Within vdW-DF-cx, spinel iron thiochromite is found to have a longitudinal sound speed of 5.78 km s⁻¹, a transverse sound velocity vt of 3.06 km s⁻¹ and a θD of 399 K. Measurements on it find a Debye temperature of 250 K (cubic spinel, Moessbauer Debye temperature, Moessbauer spectroscopy). Within r2SCAN0, nickel tantalate (NiTa2O6) (space group P4_2/mnm) is found to have a Ni spin magnetic moment ms of 1.76 μ_B. Experimentally, NiTa2O6 (P42/mnm) has an ordered moment of 1.93 μB (tri-rutile, for Ni, 2 K, neutron powder diffraction). Within LDA, calcium gadolinium oxoborate (Ca4GdO(BO3)3) (space group Cm) is found to have an ε∞ of 3.35. Br2 Hg3 Se2 (space group C2/m) (after r2SCAN+rVV10 structural relaxation) was studied in DD-RSH-CAM with spin-orbit coupling, where its theoretical electronic band gap equals 2.90 eV. When it is measured, the band gap is 2.22 eV (direct). europium(III) tungstate (Eu2W3O12) (space group C2/c) was studied in HSE06, where its static dielectric constant equals 11.1. Within LDA, HoFeO3 (space group Pnma) is found to have a ΔEf of -2.78 eV/atom. In the lab, it shows a formation enthalpy of -1389 kJ/mol (compiled experimental thermochemistry). Within LDA, Ba1 Cu1 Dy2 O5 (space group Pnma) is found to have a lattice parameter a of 11.951 Å, a unit-cell parameter b of 5.561 Å and a lattice parameter c of 7.003 Å. When it is measured, a = 12.206, b = 5.673, c = 7.136 Å (diffraction, on the paper's own axes). Within vdW-DF3-opt2, RuO2 (space group P42/mnm) is found to have a lattice parameter a of 4.487 Å and a lattice parameter c of 3.116 Å. In experiments on it, a = 4.51, c = 3.11 Å (tetragonal). europium diselenide (EuSe2) (space group I4/mcm) was studied in BEEF-vdW, where its ΔEf equals -1.36 eV/atom. CsYZnSe3 (space group Cmcm) was studied in r2SCAN+D4, where its theoretical electronic band gap equals 2.62 eV. In the lab, it shows a band gap of 2.29 eV ((001) face, optical). LaCoGe3 (space group I4mm) was studied in rVV10, where its net spin moment equals 0.00 Bohr magnetons per atom. Within CAM-B3LYP, wittichenite (BiCu3S3) (with r2SCAN cell and atomic positions) is found to have a theoretical lowest direct bandgap of 4.53 eV. Measurements on BiCu3S3 (P212121) find a smallest direct gap of 1.18 eV (film, 80 K, optical absorption onset). Within r2SCAN+U, SrM (SrFe12O19) (space group P6_3/mmc) (remark: with HSE06's ε∞) is found to have a highest Γ-point phonon frequency including LO-TO splitting of 730 1/cm. wolframite-type nickel tungsten oxide was studied in r2SCAN, where its cohesive energy (Ec) equals 5.99 eV/atom. tetragonal thallium indium telluride (space group I4/mcm) was studied in PBEsol, where its lattice parameter a equals 8.404 Å and its lattice parameter c equals 7.132 Å. In experiments on TlInTe2 (I4/mcm), a = 8.478, c = 7.186 Å (diffraction). Within HSE06, Tl2Te3 (space group Cc) is found to have a theoretical electronic band gap of 0.94 eV. Experimentally, Tl2Te3 (C2/c) has a band gap of 0.7 eV.